Computed values

Task: estimate the Stillinger-Weber (force field) result for tetragonal ordered Cd<sub>0.5</sub>Zn<sub>0.5</sub>Te (space group P-4m2, #115).
Answer: volume per atom 31 A^3/atom

Task: estimate the GGA-PBEsol result for orthorhombic osmium sesquisilicide (Os<sub>2</sub>Si<sub>3</sub>) (space group Pbcn, #60) (biaxially strained by -1.5% in the (001) plane).
Answer: volume per atom 14 A^3/atom
As measured, unstrained Os2Si3 (Pbcn) has a volume of 13.74 Å³/atom (diffraction).

Q: What does PET-OMAD-S (machine-learned potential) give for tetragonal Ti<sub>2</sub>SrPbO<sub>6</sub> (space group P4/mmm, #123)?
A: The volume per atom is 12 A^3/atom.

Q: What does CHGNet 0.3.0 (machine-learned potential) give for elpasolite CLYC?
A: The volume per atom is 30 A^3/atom.
As measured, it has a volume of 28.82 Å³/atom (diffraction).